Simulation summary

compound & space group & lab value & theory & cell volume per atom [Å^3/atom] \\
\hline
monoclinic YVO3 & C2/c & YVO3 (Pnma): volume = 11.14 Å³/atom (diffraction) & r2SCAN+U & 11.4 \\
orthorhombic Zn(AsF6)F & Imma & - & r²SCAN & 14.1 \\
Ca2Ir3O8 & R-3m & - & r²SCAN & 13.0 \\
tetragonal La2Ti2O5S2 & I4/mmm & - & r²SCAN & 16.2 \\
Yb2O2S & P-3m1 & - & r²SCAN & 15.6 \\
monoclinic CaMoO3 & P2_1/c & CaMoO3 (Pnma): volume = 11.84 Å³/atom (diffraction) & r2SCAN+U & 12.0 \\
cubic BaTaO3 & Pm-3m & - & r²SCAN & 13.7 \\
tetragonal CaAg2V4O12 & P4/nbm & - & r²SCAN & 14.0 \\
rhombohedral CaHf(BO3)2 & R-3 & - & r²SCAN & 11.2 \\
triclinic ZnIn2SeS3 & P1 & - & r2SCAN+rVV10 & 24.4 \\
orthorhombic LiScGeO4 & Pnma & - & r²SCAN & 11.3 \\
rhombohedral Sb4Se3 & R-3m & - & r2SCAN+rVV10 & 28.4 \\
cubic UCo & I2_13 & volume = 16.05 Å³/atom (diffraction) & r²SCAN & 15.3 \\
BaSiO3 & C2/c & - & r²SCAN & 17.1 \\
LiCdBO3 & P-6 & volume = 10.88 Å³/atom (diffraction) & r²SCAN & 10.8 \\
cubic Ca6In2O & Fm-3m & - & r²SCAN & 27.3 \\